Rb<sub>3</sub>TeF in Pm-3m, antimony-on-tellurium substitution (Sb<sub>Te</sub>), site fraction 1/7 / HSE06 hybrid DFT / calculated widest gap near the Fermi level: 1.991 eV / calculated gap between filled and empty levels: 0.000 eV / net spin moment of the cell: 1 μB / largest spin moment on one atom: 0.722 μB
potassium sulfite (K<sub>2</sub>SO<sub>3</sub>) in P-3m1, chlorine-on-oxygen substitution (Cl<sub>O</sub>), site fraction 1/18 / HSE12 (remark: doubtful) / calculated widest gap near the Fermi level: 3.087 eV
Pb2Cd2SnSe5 in C2/m / HSE06 hybrid DFT / calculated widest gap near the Fermi level: 0.835 eV / calculated gap between filled and empty levels: 0.835 eV
monoclinic RbSO2H in No. 12 / mBEEF / calculated widest gap near the Fermi level: 4.259 eV / calculated gap between filled and empty levels: 4.259 eV
BaGeAs<sub>2</sub>O<sub>8</sub> in C2/m / r2SCAN meta-GGA / calculated widest gap near the Fermi level: 3.857 eV / calculated gap between filled and empty levels: 3.857 eV
arsenic monosulfide (AsS) in P2<sub>1</sub>2<sub>1</sub>2<sub>1</sub>, chlorine-on-sulfur substitution (Cl<sub>S</sub>) (site 1 of 2), site fraction 1/16 / HSE06+D3(BJ) / calculated widest gap near the Fermi level: 0.924 eV / calculated gap between filled and empty levels: 0.000 eV [experiment: undoped AsS (α-realgar, P21/c): band gap = 2.4 eV]
Ga4B3P7 in Cm / HSE06 hybrid DFT / calculated widest gap near the Fermi level: 1.348 eV / calculated gap between filled and empty levels: 1.348 eV
CuCNS in P6<sub>3</sub>mc / HSE06 hybrid DFT / calculated widest gap near the Fermi level: 3.249 eV / calculated gap between filled and empty levels: 3.249 eV [experiment: band gap = 3.6 eV]